orthorhombic Tb2NiGa [No. 38] was studied in r2SCAN, where its bulk modulus equals 67 GPa.
rhombohedral Ge2P2S6 [No. 148] was studied in r2SCAN+rVV10, where its bulk modulus equals 26 GPa.
Within r2SCAN, orthorhombic PtGe4 [No. 68] is found to have a bulk modulus of 97 GPa.
CaLa2Bi2 [P4/mbm] was studied in r2SCAN+rVV10, where its bulk modulus equals 50 GPa.
Within r2SCAN+rVV10, rhombohedral KScTe2 [No. 166] is found to have a bulk modulus of 35 GPa.
Within r2SCAN+rVV10, tetragonal Ta5Re [No. 123] is found to have a bulk modulus of 234 GPa.
Within r2SCAN, rhombohedral Sn2Te3 [No. 166] is found to have a bulk modulus of 24 GPa.
orthorhombic TaW2B4 [No. 71] was studied in r2SCAN+rVV10, where its bulk modulus equals 350 GPa.
triclinic Gd4PdO7 [No. 2] was studied in r2SCAN, where its bulk modulus equals 151 GPa.
monoclinic FeCo3B4 [No. 6] was studied in r2SCAN, where its bulk modulus equals 294 GPa.
scheelite SrWO4 [I41/a] was studied in r2SCAN+U, where its bulk modulus equals 74 GPa. Experiment gives it a bulk modulus of 63 GPa (scheelite, powder, ADXRD in diamond-anvil cell).
tetragonal TbBi2O4Cl [No. 123] was studied in r2SCAN+D4, where its bulk modulus equals 81 GPa.
triclinic Ag8RuSb7S8 [No. 1] was studied in r2SCAN+rVV10, where its bulk modulus equals 36 GPa.
Within r2SCAN, cubic La3Sn [No. 221] is found to have a bulk modulus of 41 GPa.
Within r2SCAN+rVV10, rhombohedral La2NBr2 [No. 166] is found to have a bulk modulus of 37 GPa.
monoclinic Sr3Ga3N5 [No. 15] was studied in r2SCAN, where its bulk modulus equals 92 GPa.
Within r2SCAN+rVV10, monoclinic ordered Sc2Te2.5S0.5 [No. 12] is found to have a bulk modulus of 43 GPa.
Ca5Bi3O [I4/mcm] was studied in r2SCAN, where its bulk modulus equals 40 GPa.
rhombohedral Zn7Ni8CoO16 [No. 166] was studied in r2SCAN+U, where its bulk modulus equals 203 GPa.
Within r2SCAN, triclinic KAg23S8F8 [No. 1] is found to have a bulk modulus of 53 GPa.
Within r2SCAN+rVV10, monoclinic AsS2 [No. 4] is found to have a bulk modulus of 18 GPa.
Within r2SCAN, Ni7InSi16 [Fm-3m] is found to have a bulk modulus of 139 GPa.
Within PBEsol, orthorhombic Hf24MnSi15 [No. 44] is found to have a bulk modulus of 150 GPa.
Within r2SCAN, monoclinic Mg3PuN4 [No. 13] is found to have a bulk modulus of 149 GPa.
Within r2SCAN, Y12Cu5Sb [Immm] is found to have a bulk modulus of 56 GPa.
Within r2SCAN+rVV10, orthorhombic sodium hydrogen cyanamide [No. 57] is found to have a bulk modulus of 34 GPa.
beta-BiFeO3 [Pnma] was studied in r2SCAN+rVV10, where its bulk modulus equals 186 GPa. In experiments on BiFeO3 (R3c), the bulk modulus is 100 GPa (powder, synchrotron XRD in a diamond anvil cell at room temperature).
orthorhombic Gd2AgIn3 [No. 25] was studied in r2SCAN, where its bulk modulus equals 67 GPa.
Within r2SCAN, tetragonal Ti4CuGa5 [No. 83] is found to have a bulk modulus of 127 GPa.
rhombohedral Sb8Te3 [No. 166] was studied in r2SCAN, where its bulk modulus equals 27 GPa.
monoclinic Li2CrO3 [No. 15] was studied in r2SCAN+U, where its bulk modulus equals 92 GPa.
cubic ordered Ta0.75Nb0.25 [No. 225] was studied in r2SCAN, where its bulk modulus equals 196 GPa.